First-principles data

TASK predicts that the (10-11) surface of V4Pt (R-3m) (7.0 Å film) has a work function of 2.73 eV.
HSE06 gives the (100) surface of BaBF5 (Pmn21) (5.0 Å film) a calculated min. direct gap of 9.005 eV.
GGA-PBEsol gives Ni substituting for Fe in FeCo4Ga3 (P4/mmm) (1 in 4) a density of states within about 0.4 eV of the Fermi energy of 0.627 states/eV per atom, a spin polarisation near the Fermi level of -15.13 % and a maximum local spin moment of 2.798 Bohr magnetons.
r²SCAN gives Fe substituting for Rh in Rh2AgSn4 (#166) (substituted fraction x = 1/8) a density of states within about 0.4 eV of the Fermi energy of 0.404 states/eV per atom, a spin polarisation near the Fermi level of -3.96 % and a maximum local spin moment of 2.473 Bohr magnetons.
evGW0@r2SCAN gives Ta substituting for Al in monoclinic AlNbO4 (C2/m) (1 in 6) a calculated widest band gap in the vicinity of the Fermi level of 3.811 eV and a calculated energy gap between occupied and unoccupied states of 1.605 eV.
mBEEF gives a free-standing 2D crystal of NbSn2S6 (#162) (1 monolayer) (remark: doubtful: the cells may differ in a second way, such as a distortion that only some of them made, so their differences needn't come from the stated change) a work function of 6.30 eV.
r²SCAN predicts that a neutral Zn vacancy in AlB2-type ScZn2 (36-atom cell, Sc-rich growth conditions) has an energy of formation of 1.20 eV.
GGA-PBEsol gives ScZrTi2P2 (#107) a C33 of 298.4 GPa, a C44 of 96.44 GPa, a Poisson's ratio from the Hill-averaged bulk and shear moduli of 0.248, a longitudinal wave speed c_L in a polycrystal of 7.126 km/s, a shear sound speed (polycrystalline) of 4.127 km/s and a Θ_D (elastic) of 541.2 K.
EV93 predicts that Zr2TiS4Se2 (#8) has a hole conductivity effective mass (directional harmonic mean) of 0.306 m_0.
r²SCAN predicts that the (001) surface of Mg4Co (C2/c) (7.8 Å film) (remark: doubtful: it includes the strain energy of another functional's geometry) has a γ_surf of 0.91 J/m^2.
PBEsol+D3 gives Ag substituting for Si (site 1 of 2) in silicon(IV) selenide (#14) (12.5% Ag substitution) a calculated widest band gap in the vicinity of the Fermi level of 1.398 eV and a calculated energy gap between occupied and unoccupied states of 0.000 eV. When undoped SiSe2 (phase not stated) is measured, the band gap is 2.4 eV.
GGA-PBEsol predicts that Ir substituting for Ge (site 5 of 6) in GeS2 (Pc) (1 in 12) has a lattice volume change on a per-atom basis of 1.820 %.
HSE06 predicts that the (100) surface plane of TiV5 (#65) (thickness t = 6.5 Å) has a calculated band-gap energy of 0.00 eV.
r²SCAN predicts that the (110) surface plane of Y2RhPd (#225) (thickness t = 4.8 Å) (remark: doubtful) has a work function of 3.10 eV.
SOGGA predicts that the (101) surface of Sc2Sb (P4/nmm) (14.7 Å film) (remark: doubtful: it includes the strain energy of another functional's geometry) has a γ_surf of 1.62 J/m^2.
rVV10 predicts that a sheet of Nb3TeI7 (P3m1) (3 layers) has a cleaving energy of 0.41 J/m^2.
r²SCAN gives a (001)-oriented film of Fe2AgS3 (thickness ≈ 11 Å, Te substituted for the outermost S) (remark: doubtful) a work function of 5.09 eV.
GGA-PBEsol gives the (100) surface plane of Fe2Pt2Ni3 (#12) (thickness t = 12.2 Å) a work function of 4.68 eV.
r2SCAN+D3(BJ) gives Sr substituting for K in KNaRu2O6 (C2/c) (1 in 4) (remark: not the ground state) a net spin magnetic moment per cell of 7 Bohr magnetons and a maximum local spin moment of 0.496 Bohr magnetons.
HSE06 predicts that a neutral Hf vacancy in Hf2V3Co (#166) (24 atoms per supercell) has a density of states within about 0.4 eV of the Fermi energy of 0.819 states/eV per atom.
HSE06 gives the (110) surface plane of TiRu2Ge (#225) (thickness t = 6.4 Å) (remark: doubtful) a density of states within about 0.2 eV of the Fermi energy of 0.450 states/eV per atom.
r2SCAN+SOC predicts that the (100) surface of BaCuGe3 (I4mm) (4.5 Å film) has a density of states within about 0.2 eV of the Fermi energy of 0.570 states/eV per atom.
MS-PBEl predicts that the (110) surface plane of zircon-type ytterbium vanadate (thickness t = 9.9 Å) (remark: 4f levels left out) has a calculated band-gap energy of 2.97 eV. In the lab, YbVO4 (I41/amd) shows an optical gap of 3.79 eV (at an unstated temperature, by optical absorption, on a single crystal).
HSEsol predicts that the (11-20) surface plane of HfTiN (#156) (thickness t = 6.2 Å) has a work function of 3.16 eV.
HSE06 gives ordered Rb0.5K0.5CdAs (#99) a calculated widest band gap in the vicinity of the Fermi level of 0.794 eV and a calculated energy gap between occupied and unoccupied states of 0.794 eV.
HSE06 gives LiHFeAsO5 (#2) (remark: not the ground state) a calculated widest band gap in the vicinity of the Fermi level of 3.427 eV, a calculated energy gap between occupied and unoccupied states of 3.427 eV and a maximum local spin moment of 4.247 Bohr magnetons.
HSE12s gives Mn substituting for Zr in ZrSi2 (C2/c) (1 in 10) a density of states within about 0.4 eV of the Fermi energy of 0.176 states/eV per atom, a spin polarisation near the Fermi level of 4.25 %, a net spin magnetic moment per cell of 4.511 Bohr magnetons and a maximum local spin moment of 4.320 Bohr magnetons.
r²SCAN predicts that the (100) surface plane of K2PdS2 (#71) (thickness t = 9.0 Å) has a mean NN distance of 2.602 Å, a separation of the film's two opposite outermost atomic planes of 7.686 Å and a smallest interatomic separation of 2.161 Å.
r2SCAN+D3(BJ)-ATM+SOC predicts that the (100) surface of LaTi2Rh2 (I4/mmm) (8.5 Å film) has a density of states within about 0.2 eV of the Fermi energy of 1.296 states/eV per atom.
GGA-PBEsol gives Bi substituting for Sn in Pt2Sn3 (#167) (substituted fraction x = 1/18) a substitution energy E_sub of 0.47 eV.
PET-MAD-S 1.6 (machine-learned potential) predicts that CaC2N2S2 (#15) has an average volume per atom of 17.2 Å³ per atom. Experiment gives it a volume of 17.37 Å³/atom (diffraction).
LDA gives a neutral Te vacancy (6-fold site) in Te3As4 (#166) (49 atoms per supercell) a density of states within about 0.4 eV of the Fermi energy of 0.361 states/eV per atom.